DFT results

At the LDA level, Heusler TiCo2Al (Fm-3m, cubic) (+2% strain along [110], no Poisson relaxation) shows a net magnetic moment of 0.19 μB per atom. In experiments on unstrained TiCo2Al (Fm-3m), the saturation moment per atom is 0.1875 μB (5 K, SQUID magnetometry).
According to r2SCAN, Hf2TiMnAl3 (P6mm) (+2% uniaxial strain along [11-20], other dimensions held) (remark: doubtful) has a net magnetic moment of 0.31 μB per atom.
According to PBEsol+SOC, orthorhombic SnVGe2 (Pmc2_1, orthorhombic) (same cell size and shape as SnSiGe2) has a net magnetic moment of 0.24 μB per atom.
At the optB86b-vdW level, monoclinic Zr6Ga2FeN3 (C2/m, monoclinic) shows a net magnetic moment of 0.15 μB per atom.